At the r²SCAN level, SrAu2Zn2 (P4/nmm, no. 129) (remark: doubtful) shows a Debye temperature (elastic) of 147.4 K.
At the PET-OMat-S (machine-learned potential) level, FePd2Ni (P2/m) (remark: without LO-TO splitting) shows a highest optical phonon frequency at Γ of 280 cm^-1.
According to HSE03, TaWS2Se2 (P-3m1, no. 164) has a calculated band gap of 0.00 eV.
According to GGA-PBEsol, LiNbO3-type magnesium metatitanate (R3c, no. 161) (+1.5% [1-100] uniaxial strain) has a calculated band gap of 3.45 eV. In the lab, unstrained MgTiO3 (geikielite, R-3) shows a band gap of 3.7 eV.
According to PET-OMat-S (machine-learned potential), Ti4InN2S (P-6m2) (+2.4% biaxial strain in the (11-20) plane) has a total energy per atom referenced to zero strain of 13.27 meV/atom and an average in-plane normal stress (+ tensile, − compressive) of 6.349 GPa.
At the GGA-PBEsol level, HfSiO4 (hafnium orthosilicate) (Cmmm, no. 65) shows a volume of 10.1 Å^3/atom. Experimentally, HfSiO4 (I41/amd) has a volume of 10.73 Å³/atom (diffraction).
According to HSE06, Na2SnTe3 (Cmc21, no. 36) (cell parameters taken from Ag2SnTe3) has a calculated minimum direct band gap of 1.397 eV.
At the N12 level, LiBa2CuO4 (P4/mmm) shows a ΔHf of -1.75 eV atom⁻¹.
At the GW (G0W0@r2SCAN) level, InGa6As7 (R3m, no. 160) (under biaxial strain of -2.4% in the (0001) plane) shows a calculated band gap of 1.17 eV.
At the LDA level, NaRhS2 (R-3m, no. 166) shows a volume of 16.8 Å^3/atom.
At the HSE12s level, Mg2ZrCu (P4/mmm, no. 123) shows an electronic density of states near the Fermi level (within about 0.2 eV) of 0.572 states/eV per atom and an average Fermi velocity of 6.635 10⁵ m/s.
According to TASK, HfZr2SiC4 (P3m1, no. 156) has an electron effective mass m* of 0.54 m_0.
At the MN15 level, C6H12N2Te4 (P-1) shows a calculated minimum direct band gap of 2.973 eV and a median optical excitation energy of 6.915 eV.
According to r²SCAN, Pb2S3 (P21/c) (at 0.5 GPa) has a volume of 25.6 Å^3/atom.
At the GGA-PBEsol level, NbAu2Co (P4/mmm, no. 123) shows a C12 of 206.5 GPa, a C13 of 171.4 GPa, a C33 of 222.8 GPa, a C44 of 62.64 GPa, a largest on-site spin moment of 1.157 Bohr magnetons and a VRH Poisson's ratio of 0.406.
At the r²SCAN level, AuSi2 (Pbca, no. 61) (sheared by +3% between the [100] and [001] axes) shows a mean nearest-neighbour (NN) spacing of 2.391 Å, a distance from gold to the closest atom in its first coordination shell of 2.470 Å and a maximum distance from Au to its first-shell neighbors of 2.578 Å.
At the DD-RSH-CAM level, CaHfO3 (calcium hafnate) (R-3, no. 148) shows a calculated band gap of 8.14 eV.
At the mBEEF level, LaMnPtGe2 (I-4m2, no. 119) ((001) biaxial strain, ε∥ = -3%, ε⊥ = 0) shows an electronic density of states near the Fermi level (within about 0.4 eV) of 0.426 states/eV per atom and a largest on-site spin moment of 3.791 Bohr magnetons.
At the r²SCAN level, Cd2Zn6SeSTe6 (Cm, no. 8) shows a volume of 28.2 Å^3/atom.
According to r²SCAN, AlGaSSe2 (Cm, no. 8) (ordered Cm structure with 57% unlike-atom pairs) has a volume of 24.3 Å^3/atom.
At the HSE06 level, Ir4Sb4SeS3 (R3, no. 146) shows a volume of 18.7 Å^3/atom.
According to GGA-PBEsol, CoPt4Ni3 (I4/mmm, no. 139) (at a pressure of 4.5 GPa) has a volume of 12.6 Å^3/atom.
At the TM level, Tl2CdGeS4 (I-42m, no. 121) shows a mh* (harmonic average over directions) of 0.645 m_0.
At the r2SCAN+rVV10 level, Pb2CdI6 (P-31m, no. 162) shows a ΔHf of -0.98 eV atom⁻¹.